Crystal & Symmetry & System & Functional & Remark & Result & experiment \\
\hline
NbO$_5$Ta & Pm & +1.5% [001] uniaxial strain & PBE & doubtful & hole mass (harmonic mean over directions) 2.119 m_e & - \\
Mo$_2$SSe$_2$Te & P3m1 & -0.75% isotropic strain within the (0001) plane & PET-MAD-S 1.6+D3(BJ) (machine-learned potential) & - & energy relative to the unstrained cell 1.357 meV/atom; mean in-plane stress, positive in tension -1.372 GPa & - \\
Nb4C3 & R-3m & - & PBE+D3(BJ) & - & density of states within about 0.2 eV of the Fermi level 0.388 states/eV per atom & - \\
PbSnPBi & R3m & - & PET-MAD-S 1.6 (machine-learned potential) & doubtful: it relaxed to a cell whose proportions differ from the given one's by over 8% & lowest optical phonon at the zone centre (negative if imaginary) 32.10 cm⁻¹ & - \\
CNNbTa & R3m & - & PBE & - & resistivity times mean free path, ρλ (in the basal plane) 6.950 10⁻¹⁶ Ω m²; resistivity times mean free path, ρλ (along c) 20.65 10⁻¹⁶ Ω m² & - \\
AsCs$_2$SeY & P$\bar{6}$m2 & +0.8% [11$\bar{2}$0] uniaxial strain & PBE & - & calculated band gap 0.00 eV & - \\
tetragonal lanthanum carbide & I4/mmm & at a pressure of 4 GPa & PBE & - & lattice constant a 3.886 Å; lattice constant c 6.516 Å; density 5.500 g/cm³; mean distance to the nearest neighbour 1.733 Å; shortest distance from C to its first shell of neighbours 1.295 Å; longest distance from C to its first shell of neighbours 1.295 Å & LaC2 (C11, I4/mmm) at ambient pressure: a = 3.93, c = 6.56 Å; LaC2 (tetragonal, I4/mmm) at ambient pressure: density 5.29 g/cm³ (298 K) \\
Ga$_2$NP & P3m1 & +2.4% [0001] uniaxial strain & PET-MAD-S 1.6 (machine-learned potential) & - & energy relative to the unstrained cell 6.419 meV/atom; uniaxial stress, positive in tension 5.360 GPa & - \\
Ag4Cu3Al & Pmm2 & +1% biaxial strain in the (100) plane & EAM (force field) & - & energy relative to the unstrained cell 1.613 meV/atom; mean in-plane stress, positive in tension 1.685 GPa & - \\
rock-salt barium monoselenide & - & at a pressure of 1.5 GPa & GW (G0W0 from LDA) & - & calculated band gap 2.94 eV & BaSe (Fm-3m) at ambient pressure: band gap 3.58 eV \\
HfO$_8$Ti$_3$ & Immm & - & PET-OMat-S (machine-learned potential) & - & volume 11.2 Å³/atom & - \\
Cd$_3$SSe$_3$Zn & Pm & - & PET-OMat-S (machine-learned potential) & - & volume 27.3 Å³/atom & - \\
AgAl$_3$ & Pm$\bar{3}$m & - & revPBE & - & density of states within about 0.2 eV of the Fermi level 0.342 states/eV per atom; mean Fermi velocity 12.93 10⁵ m/s & - \\
SiO$_2$ (silicon(IV) oxide) & P6$_3$22 & +0.75% isotropic strain within the (11$\bar{2}$0) plane & r2SCAN & doubtful & hole mass (harmonic mean over directions) 1.698 m_e & - \\
rock-salt NaCl & Fm-3m & - & PBEsol & - & volume 22.0 Å³/atom & volume 21.99 Å³/atom (293 K, diffraction) \\
CoSi (cobalt monosilicide) & P4/mmm & - & PET-OMat-S (machine-learned potential) & - & volume 10.8 Å³/atom & - \\
YLaSi2O7 & C2 & - & PBE & - & volume 14.0 Å³/atom & - \\
MgO$_2$Zn & P3m1 & - & PET-MAD-S 1.6 (machine-learned potential) & - & shear modulus (Hill average) 45.06 GPa; Young's modulus (Hill average) 121.3 GPa; energy relative to the Cm structure 0.71 meV/atom & - \\
Al$_3$GaO$_6$ & R3 & - & PBEsol & without LO-TO splitting & highest zone-center phonon frequency 718 cm-1 & - \\
BaHf$_2$O$_6$Sr & P4/mmm & - & LDA & - & density 8.307 g/cm³; mean distance to the nearest neighbour 2.198 Å; lattice constant a 4.077 Å; lattice constant c 8.153 Å; mean distance from the Hf site to its 6 nearest neighbours 2.038 Å & - \\
Ca$_6$O$_8$Sn & Fm$\bar{3}$m & - & PBEsol & - & hole mass (harmonic mean over directions) 1.047 m_e & - \\
LaCuOSe & P4/nmm & -1% uniaxial strain along [100] & WC & - & calculated band gap 1.44 eV & unstrained LaCuOSe (ZrCuSiAs type, P4/nmm): band gap 2.8 eV \\
Mg2SnGeO6 & R3 & - & SevenNet-l3i5 (machine-learned potential) & - & lowest optical phonon at the zone centre (negative if imaginary) 193.4 cm⁻¹ & - \\
L21 AlFe$_2$Ta & - & - & r2SCAN+rVV10 & - & shear modulus (Hill average) 165.2 GPa; Young's modulus (Hill average) 404.3 GPa; Poisson's ratio (Hill average) 0.224; longitudinal speed of sound in a polycrystal 6.617 km/s; transverse speed of sound in a polycrystal 3.948 km/s; elastic Debye temperature 560.3 K & - \\